We ran MACE-MPA-0 (machine-learned potential) on tetragonal ZrWO5 [No. 107] (remark: without LO-TO splitting) and found that its highest phonon wavenumber at q = 0 (without LO–TO splitting) is 907 cm^-1. We ran SevenNet-l3i5 (machine-learned potential) on PbSnZr2O6 [P4/mmm] (remark: without LO-TO splitting) and found that its highest phonon wavenumber at q = 0 (without LO–TO splitting) is 729 cm^-1. We ran PBEsol on hexagonal MgZnNF [No. 187] (-2% (0001) biaxial strain) (remark: without LO-TO splitting) and found that its highest phonon wavenumber at q = 0 (without LO–TO splitting) is 479 cm^-1. When rhombohedral InAlO3 [No. 160] (-0.8% uniaxial deformation along [0001]) is calculated with SevenNet-l3i5+D3(BJ) (machine-learned potential) (remark: without LO-TO splitting), the highest phonon wavenumber at q = 0 (without LO–TO splitting) is 653 cm^-1. We ran rigid-ion Morse (force field) on cubic CaZrO3 [Pm-3m] (remark: without LO-TO splitting) and found that its highest phonon wavenumber at q = 0 (without LO–TO splitting) is 926 cm^-1. We ran PET-OMAD-S (machine-learned potential) on rhombohedral ordered GeTe0.25Se0.75 [No. 160] (under 2 GPa) (remark: without LO-TO splitting) and found that its highest phonon wavenumber at q = 0 (without LO–TO splitting) is 153 cm^-1. We ran PBE on trigonal GeSi5C6 [No. 157] (remark: without LO-TO splitting) and found that its highest phonon wavenumber at q = 0 (without LO–TO splitting) is 826 cm^-1. When rhombohedral Bi3SbSe6 [No. 160] is calculated with GFN1-xTB (tight binding) (remark: without LO-TO splitting), the highest phonon wavenumber at q = 0 (without LO–TO splitting) is 240 cm^-1. We ran r2SCAN+rVV10 on cubic SrTiO3 [Pm-3m] (remark: without LO-TO splitting) and found that its highest phonon wavenumber at q = 0 (without LO–TO splitting) is 554 cm^-1. In experiments on it, the highest zone-centre phonon is 544 cm⁻¹ (cubic perovskite, single crystal, 300 K, infrared ellipsometry). When trigonal InBNSb [No. 156] is calculated with vdW-DF-C09 (remark: without LO-TO splitting), the highest phonon wavenumber at q = 0 (without LO–TO splitting) is 842 cm^-1. We ran MACE-MPA-0 (machine-learned potential) on rhombohedral ordered Al0.5InGa0.5O3 [No. 146] (remark: without LO-TO splitting) and found that its highest phonon wavenumber at q = 0 (without LO–TO splitting) is 629 cm^-1. When a freestanding sheet of ZrTe2 (+1% uniaxial strain along the shortest lattice vector, other dimensions fixed) is calculated with PBE (remark: without LO-TO splitting), the highest phonon wavenumber at q = 0 (without LO–TO splitting) is 208 cm^-1. When zinc-blende SiGe [F-43m] (+1.5% biaxial strain in the (001) plane) is calculated with PBEsol (remark: without LO-TO splitting), the highest phonon wavenumber at q = 0 (without LO–TO splitting) is 399 cm^-1. In the lab, Si0.5Ge0.5 (diamond-type random alloy, Fd-3m) shows a highest zone-centre phonon of 490 cm⁻¹ (film, 300 K, Raman scattering). We ran PBEsol on Ti2CN [P4/mmm] (+1.6% uniaxial strain along [100], other dimensions held) (remark: without LO-TO splitting) and found that its highest phonon wavenumber at q = 0 (without LO–TO splitting) is 611 cm^-1. When NaLiNb2O6 [R3] (at 1.5 GPa) is calculated with PBEsol (remark: without LO-TO splitting), the highest phonon wavenumber at q = 0 (without LO–TO splitting) is 899 cm^-1. When cubic Ag2O [Pn-3m] (+2.4% shear strain between [001] and [110]) is calculated with PBE (remark: without LO-TO splitting), the highest phonon wavenumber at q = 0 (without LO–TO splitting) is 519 cm^-1. When unstrained Ag2O (Pn-3m) is measured, the highest zone-centre phonon is 540 cm⁻¹ (powder, 300 K, far-infrared absorption). We ran PBEsol on rhombohedral YSc2InN4 [No. 166] (remark: without LO-TO splitting) and found that its highest phonon wavenumber at q = 0 (without LO–TO splitting) is 609 cm^-1. We ran MACE-MPA-0+D3(BJ) (machine-learned potential) on trigonal ordered W0.25Mo0.75S1.75Te0.25 [No. 156] (remark: without LO-TO splitting) and found that its highest phonon wavenumber at q = 0 (without LO–TO splitting) is 483 cm^-1. When hexagonal Th2PdAu3 [No. 187] is calculated with MACE-MPA-0 (machine-learned potential) (remark: without LO-TO splitting), the highest phonon wavenumber at q = 0 (without LO–TO splitting) is 138 cm^-1. When GeSi3 [R3m] (+2.4% biaxial strain in the (0001) plane) is calculated with Tersoff (force field) (remark: without LO-TO splitting), the highest phonon wavenumber at q = 0 (without LO–TO splitting) is 499 cm^-1. When Si0.75Ge0.25 (diamond-type random alloy, Fd-3m) is measured, the highest zone-centre phonon is 502 cm⁻¹ (film, 300 K, Raman scattering). When a freestanding sheet of CoC2N2S2 (uniaxial strain of +6% in the sheet plane, transverse to the shortest primitive vector, no Poisson relaxation) is calculated with PBE (remark: without LO-TO splitting), the highest phonon wavenumber at q = 0 (without LO–TO splitting) is 2060 cm^-1. When tetragonal WGe2 [No. 139] (-0.5% (100) biaxial strain) is calculated with PBEsol (remark: without LO-TO splitting), the highest phonon wavenumber at q = 0 (without LO–TO splitting) is 273 cm^-1. We ran PBE on trigonal Pb4CdSnTe6 [No. 164] (remark: without LO-TO splitting) and found that its highest phonon wavenumber at q = 0 (without LO–TO splitting) is 123 cm^-1. We ran GFN1-xTB (tight binding) on a freestanding sheet of ordered W0.5Mo0.5Se2 (in-plane εxx = εyy = -2%) (remark: without LO-TO splitting) and found that its highest phonon wavenumber at q = 0 (without LO–TO splitting) is 316 cm^-1.